First-principles data

| formula | space group | case | method | bulk modulus [GPa] | measured |
|---|---|---|---|---|---|
| A15 W | - | - | GGA-PBEsol | 318 | W (Im-3m): bulk modulus = 311.2 GPa (295 K, adiabatic) |
| Mg2SnBeSe4 | C2/m, no. 12 | - | PET-OMat-S+D3(BJ) (machine-learned potential) | 64 | - |
| Ba2InSnAs | P21/m | - | MACE-MPA-0 (machine-learned potential) | 27 | - |
| CaSiS3 | Pm-3m | - | HISS | 86 | - |
| Cr3Co | Pm-3n, no. 223 | - | GGA-PBEsol | 275 | - |
| Ba2HFBr2 | P-4m2, no. 115 | - | GGA-PBEsol | 39 | - |
| Ba3GeO5 | P-43m | - | r²SCAN | 77 | - |
| C15 LuNi2 | - | cell parameters taken from PuNi2 | MACE-MPA-0 (machine-learned potential) | 110 | - |
| ScOF | R-3m | - | SevenNet-0 (machine-learned potential) | 130 | - |
| PbCdTeSe | P4/mmm, no. 123 | - | PET-OMat-S (machine-learned potential) | 42 | - |
| Mg3CdN2O | P4/mmm | - | CHGNet 0.3.0 (machine-learned potential) | 107 | - |
| Ag2PbS3 | Cmc21 | - | PET-OMat-S (machine-learned potential) | 46 | - |
| luzonite Cu3AsS4 | - | - | PET-OMAD-S (machine-learned potential) | 82 | - |
| Rb2LiScH6 | Fm-3m, no. 225 | - | MACE-MPA-0 (machine-learned potential) | 26 | - |
| PtTiGeSi | P4mm, no. 99 | - | MACE-MPA-0 (machine-learned potential) | 131 | - |
| ZnLi2SiTe4 | I-42m, no. 121 | - | PET-OMat-S (machine-learned potential) | 30 | - |
| LiCu8 | I4/mmm, no. 139 | - | r²SCAN | 135 | - |
| Mo4W5 | P-3m1, no. 164 | cell parameters taken from Ta4W5 | PET-OMAD-S (machine-learned potential) | 226 | - |
| B2 HfRu | - | - | PET-OMat-S (machine-learned potential) | 195 | - |
| RbMgCuTe2 | I-4m2, no. 119 | - | AM05 | 22 | - |
| LuHfTi2N4 | P2/m, no. 10 | - | PET-OMat-S (machine-learned potential) | 233 | - |
| Nb4Au3 | P6/mmm, no. 191 | - | r²SCAN | 192 | - |
| TaNiPd | Pmmn, no. 59 | - | PET-OMat-S (machine-learned potential) | 200 | - |
| RbKZnTe | F-43m, no. 216 | cell parameters taken from RbKHgTe | r²SCAN | 14 | - |
| Y3PtAg2 | P4/mmm, no. 123 | - | MACE-MPA-0 (machine-learned potential) | 72 | - |
| Zr4TiN5 | C2/m | - | SevenNet-0 (machine-learned potential) | 166 | - |
| inverse Heusler Fe2CoGe | - | - | MACE-MPA-0 (machine-learned potential) | 206 | - |
| Cu6BiSn | P-6m2, no. 187 | - | r²SCAN | 102 | - |
| FePd | R-3m, no. 166 | - | MEAM (force field) | 169 | - |
| Ca2RuTaO6 | C2/m | - | MACE-MPA-0 (machine-learned potential) | 170 | - |
| LaAu2Zn2 | I4/mmm, no. 139 | - | MACE-MPA-0 (machine-learned potential) | 77 | - |
| Ni4BPb | P4/mmm, no. 123 | - | HSE | 153 | - |